Simulation summary

crystal & space group & case & theory & computed smallest direct gap [eV] & experiment \\
\hline
WHfO$_{5}$ & #51 & - & DFT-r2SCAN & 0.493 & - \\
elpasolite CLYC & - & uniaxially strained by +1% along [110] & DFT-HSE06 & 6.368 & unstrained Cs2LiYCl6 (Fm-3m): band gap 7.5 eV (estimate from optical spectroscopy) \\
Ag2ClI & R-3m & - & DFT-PBEsol & 0.227 & - \\
SnHfO$_{4}$ & #115 & - & GW (G0W0@LDA) & 3.594 & - \\
ScGaIn2N4 & P-42m & - & PBEsol0 & 3.071 & - \\
Zn$_{2}$Cd$_{3}$S$_{3}$Se$_{2}$ & #8 & - & DFT-r2SCAN & 1.520 & - \\
Hf3TiS8 & P-4m2 & - & GW (G0W0@PBE) & 1.064 & - \\
InCuCl$_{4}$ & #166 & - & DFT-PBE & 1.023 & - \\
LaKTe$_{2}$ & #166 & uniaxially strained by -1% along [1$\bar{1}$00] & PBE0@PBE & 3.460 & - \\
Hf$_{4}$Sr$_{2}$PbBaO$_{12}$ & #139 & +1% (001) biaxial strain & PBE0@PBE & 5.995 & - \\
Zr$_{2}$GeSiO$_{8}$ & #160 & - & DFT-PBE & 4.579 & - \\
3R-AgScO$_{2}$ & - & - & HSEsol & 4.018 & - \\
SnSi$_{2}$ & #119 & +1.6% (110) biaxial strain & DFT-HSE06 & 0.900 & - \\
BiAgO$_{2}$ & #99 & - & HSE06@PBE & 1.571 & - \\
zinc sulfide (ZnS) & #186 & P63mc (form 1) before relaxation & GLLB-SC & 3.776 & ZnS (zincblende, F-43m): band gap 3.7 eV (300 K) \\
Na$_{3}$BrI$_{2}$ & #164 & under biaxial strain of +3% in the (0001) plane, other dimensions fixed & DFT-PBE & 3.309 & - \\
hexagonal lanthanum oxide & - & under biaxial strain of -2.4% in the (0001) plane, other dimensions fixed & DFT-HSE06 & 5.386 & La2O3 (C-form, Ia-3): optical gap 5.6 eV (film, onset of strong absorption, UV absorption edge) \\
tungsten diselenide (WSe$_{2}$) & - & two-dimensional crystal, both in-plane lattice constants changed by +1% & DFT-r2SCAN & 1.530 & - \\
Bi$_{2}$Na$_{2}$S$_{3}$Se & #44 & -3.6% strain along the [010] axis, no transverse cell relaxation & HSE06@PBE & 0.975 & - \\
NbLaBa$_{2}$O$_{6}$ & #12 & - & DFT-r2SCAN & 3.747 & - \\
WMoSe4 & - & sheet, +3% biaxial strain in its plane & GFN1-xTB (tight binding) & 1.292 & - \\
Li$_{2}$GeMoO$_{6}$ & #148 & P = 2 GPa & rSCAN & 2.822 & - \\
wurtzite lithium fluoride & - & - & PBE0@PBE & 10.64 & LiF (Fm-3m): band gap 13.6 eV (direct, at zone centre) \\
AlN & F-43m & - & DFT-r2SCAN & 4.880 & AlN (F-43m): smallest direct gap 5.93 eV (film, spectroscopic ellipsometry) \\
Al$_{3}$PAs$_{2}$ & #119 & - & GW (G0W0@PBE) & 2.491 & - \\
MoWSTe$_{3}$ & #156 & - & DFT-r2SCAN & 0.690 & - \\
Sr2ZrHfO6 & P4/mmm & - & revPBE & 3.765 & - \\
RuAl2 & Fddd & - & DFT-r2SCAN & 1.337 & - \\
Ga$_{5}$PAs$_{4}$ & #160 & under biaxial strain of +1.5% in the (0001) plane, other dimensions fixed & PBE+D3(BJ) & 0.412 & unstrained Ga5PAs4 (alloy, F-43m): band gap 1.62 eV (300 K) \\
CuAu-ordered GaInP$_{2}$ & - & - & GW (G0W0@PBE) & 1.342 & GaInP2 (alloy, F-43m): band gap 1.9 eV (295 K) \\
HfAl$_{2}$SrO$_{6}$ & #121 & - & DFT-HSE06 & 4.845 & - \\
β-Mg2P2O7 & C2/m & - & PBE+D3(BJ) & 5.492 & - \\